DFT results

compound; space group; system; expt.; theory; remark; result
trigonal Al3P2As; P3m1; -; -; MS2; -; mean electron mass 0.33 electron masses
Heusler MnFe2Al; Fm-3m; -; saturation moment per atom = 0.3425 μB (2 K, spontaneous magnetization); DFT (LDA); not the ground state; net moment 0.50 μB per atom
hexagonal ReNiP; P-62m; using the MnNiP cell parameters; -; DFT-PBEsol; -; density of states within about 0.2 eV of the Fermi level 0.424 states/eV per atom
orthorhombic ordered Ta0.5Nb0.5N; Imm2; -; -; LAK; -; density of states within about 0.2 eV of the Fermi level 0.030 states/eV per atom
rhombohedral RuAl; R-3m; -; RuAl (Pm-3m): volume = 13.39 Å³/atom (diffraction); PET-OMat-S (machine-learned potential); -; volume 14.2 Å³ per atom
hexagonal ThHg2; P63/mmc; -2.4% biaxial strain parallel to (10-10); -; WC; -; theoretical band gap 0.00 eV
rhombohedral ordered OsGe0.25Si0.75; R3; -3% biaxial strain parallel to (11-20); -; DFT (LDA); -; theoretical smallest direct gap 0.312 eV
cubic ordered Si0.125Ge0.875; P-43m; +2% biaxial strain parallel to (110); -; DFT-r2SCAN; -; lowest optical phonon at the zone centre (negative if imaginary) 85.74 cm⁻¹
rhombohedral Bi2FeAlO6; R3; -0.75% biaxial strain parallel to (0001); -; MACE-MPA-0 (machine-learned potential); -; volume 12.2 Å³ per atom
tetragonal Ca2CuO2Cl2; I4/mmm; -1% biaxial strain parallel to (001); -; DFT (LDA); doubtful; strain normal to the (001) plane 1.107 %
monoclinic Sb2S3; C2/m; -; Sb2S3 (Pnma): smallest direct gap = 1.72 eV (single crystal, optical absorption); PBE+D3(BJ)-ATM; -; theoretical smallest direct gap 0.833 eV
cubic BaSrZrTiO6; F-43m; +1% biaxial strain parallel to (001); -; B3LYP; -; theoretical band gap 4.15 eV
trigonal ordered AlSe0.5S0.5; P3m1; +0.8% biaxial strain parallel to (0001); -; DFT (LDA); -; volume 22.5 Å³ per atom
ZnSnO2; P4mm; at 1 GPa; -; PBE+D3(BJ); -; "lattice constant a 3.861 Å; lattice constant c 4.296 Å; density 5.604 g/cm³; mean distance to the nearest neighbour 2.066 Å; shortest distance from O to its first shell of neighbours 2.014 Å; longest distance from O to its first shell of neighbours 2.222 Å"
tetragonal Na2CaOF2; P4/mmm; +0.5% biaxial strain parallel to (001); -; DFT-PBEsol; -; static permittivity 6.1
CuPt-type In0.5Ga0.5As; -; -; -; PET-OMAD-S (machine-learned potential); -; volume 25.5 Å³ per atom